Calculated properties

When InGaZnO₄ in R3m, No. 160 (-2% biaxial strain in the (0001) plane) is calculated with PBEsol, the mean electron mass is 0.20 electron masses. Experiment gives unstrained InGaZnO4 (amorphous) an electron mass of 0.34 m_e. We ran PBEsol on Cs2FCl in R-3m (remark: doubtful) and found that its hole mass (harmonic mean over directions) is 2.490 m_e. When ZnO (-1.2% uniaxial strain along [0001]) is calculated with LDA, the computed band gap is 1.08 eV. Experiment gives unstrained ZnO (wurtzite, P63mc) a band gap of 3.2 eV. We ran WC on cubic perovskite LaCoO₃ (at 3 GPa) and found that its density of states within about 0.2 eV of the Fermi level is 0.785 states/eV per atom, its spin polarisation near the Fermi level is -77.74 % and its largest spin moment on one atom is 1.201 μB. When InSn in P3m1, No. 156 is calculated with r2SCAN, the volume is 26.9 Å³ per atom. We ran PBE on LiRhIn₂ in Fm3̄m, No. 225 and found that its elastic constant C44 is 62.90 GPa, its Poisson's ratio (Hill average) is 0.318, its longitudinal speed of sound in a polycrystal is 4.147 km/s, its transverse speed of sound in a polycrystal is 2.142 km/s and its elastic Debye temperature is 275.6 K. When NbSnSe₄ in P3̄m1, No. 164 is calculated with PBE, the density of states within about 0.2 eV of the Fermi level is 0.385 states/eV per atom. We ran LDA on ordered Ga₀.₂₅Sc₀.₇₅N in Pmm2, No. 25 (at 4 GPa) and found that its computed smallest direct gap is 1.347 eV. When BiTaO₄ in Cmmm, No. 65 is calculated with vdW-DF-cx, the volume is 14.4 Å³ per atom. In experiments on BiTaO4 (Pnna), the volume is 13.72 Å³/atom (diffraction). We ran PBE+U on CdNiFe₄O₈ in R3m, No. 160 and found that its net moment is 0.86 μB per atom. When GaN (+1% biaxial strain in the (0001) plane, other dimensions held) is calculated with PBEsol, the computed smallest direct gap is 1.786 eV. Experiment gives unstrained GaN (wurtzite, P63mc) a band gap of 3.5 eV (300 K). We ran PBEsol on InAl₃P₂As₂ in R3m, No. 160 (at 4 GPa) and found that its mean electron mass is 0.32 electron masses. We ran PBE on Ti₃Co₃Ge₂Si in P6̄, No. 174 (at 8 GPa) and found that its density of states within about 0.2 eV of the Fermi level is 0.720 states/eV per atom. When MgZn₂Te₃ in P3m1, No. 156 is calculated with HSE06@PBE, the computed band gap is 2.19 eV. When PbTi₂SnO₆ in P4/mmm, No. 123 (at 6 GPa) is calculated with r2SCAN, the computed band gap is 1.43 eV. When PbHgSTe in Pmm2 is calculated with r2SCAN, the density of states within about 0.2 eV of the Fermi level is 0.045 states/eV per atom.